First-principles data

Q: What does r2SCAN+D3(BJ) give for Cs3WO3F3 [R3]?
A: The average volume per atom is 21.3 Å^3/atom.

Q: What does r2SCAN+SOC give for stannite Cu2HgGeS4 (+1% biaxial strain in the (110) plane)?
A: The ΔE vs. the undeformed cell is 1.664 meV/atom and the direction-averaged in-plane stress σip (positive for tension) is 1.337 GPa.

Q: What does r²SCAN give for Ga3BP3As [Amm2] (on the lattice of Ga3BP3Sb) (remark: without LO-TO splitting)?
A: The highest-frequency Γ mode without LO–TO splitting is 567 cm⁻¹.

Task: estimate the HSE result for β-Be3N2 (+2.4% biaxial strain in the (0001) plane).
Answer: lowest zone-center optical phonon frequency (negative if imaginary) 200.7 cm⁻¹

Task: estimate the r²SCAN result for NbRh4Al5 [P4/mmm, tetragonal].
Answer: phonon-limited basal-plane resistivity at 300 K 10.86 μΩ-cm, phonon resistivity ρph parallel to c at T = 300 K 14.08 μΩ-cm, electron-phonon mass enhancement parameter λ 0.196 and mean free path of electrons at 300 K 20.44 nm

Q: What does r2SCAN+D4 give for RbAg3Te2 [P-3m1, trigonal]?
A: The directionally averaged hole effective mass (harmonic mean) is 0.503 m0.

Q: What does PET-OMAD-S (machine-learned potential) give for V2Al3 [C2/m, monoclinic] (-2% uniaxial strain along [001]) (remark: without LO-TO splitting)?
A: The highest-frequency Γ mode without LO–TO splitting is 367 cm⁻¹.

Task: estimate the PET-OMat-S (machine-learned potential) result for Sc3N2 [R-3m].
Answer: VRH shear modulus G 35.33 GPa, Hill Young's modulus EH 96.14 GPa, single-crystal elastic constant C11 265.4 GPa, single-crystal elastic constant C12 70.39 GPa, single-crystal elastic constant C13 36.65 GPa and single-crystal elastic constant C33 224.6 GPa

Task: estimate the PBEsol+U result for Li5CuO4 [C2/m, monoclinic] (-0.5% biaxial strain in the (100) plane).
Answer: average volume per atom 9.5 Å^3/atom

Q: What does PET-MAD-S 1.6 (machine-learned potential) give for rock-salt ScN [Fm-3m] (+4.5% uniaxial strain along [111])?
A: The ΔE vs. the undeformed cell is 27.95 meV/atom and the σ_uniaxial (tensile > 0) is 17.63 GPa.

Task: estimate the r²SCAN result for scheelite HfGeO4 (remark: doubtful: it includes the strain energy of another functional's geometry).
Answer: enthalpy of formation -2.90 eV/atom

Task: estimate the rVV10 result for HgGaBr4 [P-1, triclinic] (at 3 GPa) (remark: without LO-TO splitting).
Answer: highest-frequency Γ mode without LO–TO splitting 280 cm⁻¹

Q: What does HSE give for GaIn4As3P2 [R3m] (at 3 GPa)?
A: The calculated direct band gap is 0.725 eV.

Task: estimate the HSE result for β-FeB [Pnma] (remark: doubtful).
Answer: average volume per atom 8.9 Å^3/atom
As measured, FeB (Pnma) has a volume of 8.23 Å³/atom (300 K, diffraction).

Q: What does r2SCAN+D3(BJ) give for ordered Ga0.2Al0.8P [I-4, tetragonal] (+1% biaxial strain in the (110) plane, other dimensions held)?
A: The calculated direct band gap is 2.362 eV.

Q: What does GGA-PBEsol give for In4AlPAs4 [R3m, rhombohedral] (-2% uniaxial strain along [11-20]) (remark: without LO-TO splitting)?
A: The highest-frequency Γ mode without LO–TO splitting is 355 cm⁻¹.

Q: What does r²SCAN give for BaPb3O4 [I4mm] (remark: doubtful: it relaxed to a cell whose proportions differ from the given one's by over 8%)?
A: The directionally averaged hole effective mass (harmonic mean) is 2.267 m0.

Q: What does rVV10 give for ScGe2SbSe5 [P3m1, trigonal]?
A: The enthalpy of formation is -0.61 eV/atom.

Q: What does GGA-PBEsol give for Zr2AuGa [Pmm2]?
A: The average volume per atom is 18.7 Å^3/atom.

Task: estimate the PET-OMat-S (machine-learned potential) result for orthorhombic PdSi (-1.2% biaxial strain in the (100) plane).
Answer: average volume per atom 14.9 Å^3/atom
In the lab, unstrained PdSi (Pnma) shows a volume of 14.51 Å³/atom (diffraction).

Q: What does GGA-PBEsol give for Rb2HgGeSe4 [I-42m] (-0.5% biaxial strain in the (100) plane)?
A: The ΔE vs. the undeformed cell is 0.248 meV/atom and the direction-averaged in-plane stress σip (positive for tension) is -0.277 GPa.

Q: What does GGA-PBEsol give for AgCuZnSnTe4 [I-4] (remark: without LO-TO splitting)?
A: The highest-frequency Γ mode without LO–TO splitting is 188 cm⁻¹.

Task: estimate the PET-MAD-S 1.6 (machine-learned potential) result for Cd4SeSPo2 [I-4, tetragonal].
Answer: VRH shear modulus G 13.12 GPa, Hill Young's modulus EH 35.72 GPa, ω_max(Γ) of the simulation cell 244.1 cm⁻¹, E_mix (ref. Cd2SPo and Cd2SePo, both I-42d) 0.260 meV/atom, polycrystalline Poisson's ratio ν (Hill average) 0.361 and longitudinal sound speed in the polycrystalline material 3.092 km/s

Task: estimate the WC result for ordered HgSe0.6Te0.4 [C2/m, monoclinic].
Answer: density of states within about 0.2 eV of the Fermi energy 0.438 states/eV per atom